- hexagonal niobium phosphide NbP (P-6m2): optB88-vdW elastic constant C33 378.0 GPa, elastic constant C44 173.5 GPa
- trigonal indium aluminum arsenide In2AlAs3 (P3m1): PBEsol elastic constant C33 113.8 GPa, elastic constant C44 26.29 GPa, Poisson's ratio (Hill average) 0.286, Vickers hardness (empirical estimate) 4.515 GPa, longitudinal speed of sound in a polycrystal 4.448 km/s, transverse speed of sound in a polycrystal 2.433 km/s
- hexagonal diamond (C): PBE elastic constant C33 1292 GPa, elastic constant C44 465.1 GPa
- wurtzite InP (P63mc): PBEsol elastic constant C33 131.9 GPa, elastic constant C44 26.41 GPa, Poisson's ratio (Hill average) 0.296, Vickers hardness (empirical estimate) 4.808 GPa, longitudinal speed of sound in a polycrystal 4.793 km/s, transverse speed of sound in a polycrystal 2.581 km/s; vs experiment: InP (F-43m): Poisson's ratio 0.292 (isotropic average of measured elastic constants), microindentation hardness 540 kgf/mm², longitudinal speed of sound 5.13 km/s, transverse speed of sound 3.08 km/s
- Zn3SeTe2 (P3m1): PBE elastic constant C33 90.08 GPa, elastic constant C44 20.74 GPa, Poisson's ratio (Hill average) 0.285, longitudinal speed of sound in a polycrystal 3.841 km/s, transverse speed of sound in a polycrystal 2.106 km/s, elastic Debye temperature 231.5 K
- trigonal S (P3_221): PBEsol elastic constant C33 121.1 GPa, elastic constant C44 9.51 GPa, Poisson's ratio (Hill average) 0.262; vs experiment: S (amorphous, glassy): Poisson's ratio 0.379 (273 K)
- rutile HfO2: r2SCAN elastic constant C33 488.3 GPa, elastic constant C44 109.4 GPa, Poisson's ratio (Hill average) 0.294; vs experiment: HfO2 (phase not stated): Poisson's ratio 0.25 (bulk value)
- rhombohedral bismuth silver oxide BiAgO2 (R-3m): optB88-vdW elastic constant C33 180.5 GPa, elastic constant C44 7.88 GPa, Poisson's ratio (Hill average) 0.399
- hexagonal MoSeTe (P-6m2): rev-vdW-DF2 elastic constant C33 49.66 GPa, elastic constant C44 18.76 GPa
- wurtzite CdSe: PBE+rVV10L elastic constant C33 76.27 GPa, elastic constant C44 11.66 GPa, Poisson's ratio (Hill average) 0.371, longitudinal speed of sound in a polycrystal 3.489 km/s, transverse speed of sound in a polycrystal 1.581 km/s, elastic Debye temperature 172.2 K; vs experiment: C33 81.7 GPa (hexagonal, 298 K, ultrasound), C44 13.4 GPa, Poisson's ratio 0.38 (polycrystal, 295 K, from pulse-echo speeds of sound), longitudinal speed of sound 3.68 km/s (polycrystal, 295 K, ultrasonic pulse-echo), transverse speed of sound 1.622 km/s (polycrystal, 295 K, ultrasonic pulse-echo), Debye temperature 181 K
- low quartz (SiO2): PBE elastic constant C33 89.29 GPa, elastic constant C44 52.09 GPa, longitudinal speed of sound in a polycrystal 5.910 km/s, transverse speed of sound in a polycrystal 4.100 km/s, elastic Debye temperature 559.1 K; vs experiment: C33 107 GPa (quartz, single crystal), C44 58.65 GPa (α-quartz, single crystal, 298 K), longitudinal speed of sound 6.05 km/s (α-quartz, 298 K), transverse speed of sound 3.85 km/s (quartz, single crystal, 0° Y-cut thickness shear, constant field), Debye temperature 560 K (quartz, single crystal, low-temperature limit)
- chalcopyrite MgSiN2 (I-42d): PBEsol elastic constant C33 195.1 GPa, elastic constant C44 169.3 GPa, Poisson's ratio (Hill average) 0.273, longitudinal speed of sound in a polycrystal 9.913 km/s, transverse speed of sound in a polycrystal 5.541 km/s, elastic Debye temperature 835.7 K; vs experiment: MgSiN2 (Pna21): Poisson's ratio 0.246 (powder), longitudinal speed of sound 10.33 km/s (polycrystal), transverse speed of sound 5.99 km/s (polycrystal), Debye temperature 900 K (polycrystal, from elastic constants)
- YSc2AlN4 (I4/mmm): PBEsol elastic constant C33 438.2 GPa, elastic constant C44 146.1 GPa, Poisson's ratio (Hill average) 0.217, longitudinal speed of sound in a polycrystal 9.040 km/s, transverse speed of sound in a polycrystal 5.436 km/s, elastic Debye temperature 794.8 K
- SnSrHf2O6 (P4/mmm), at 3 GPa: PBE elastic constant C33 358.6 GPa, elastic constant C44 71.83 GPa
- tetragonal Sr4Sb2O (I4/mmm), at the lattice parameters of Sr4As2O: PBE elastic constant C33 119.8 GPa, elastic constant C44 21.26 GPa, Poisson's ratio (Hill average) 0.286, longitudinal speed of sound in a polycrystal 4.523 km/s, transverse speed of sound in a polycrystal 2.475 km/s, elastic Debye temperature 270.5 K
- ZrS2 (P-3m1): PBE+D3(BJ) elastic constant C33 45.66 GPa, elastic constant C44 12.50 GPa, Poisson's ratio (Hill average) 0.214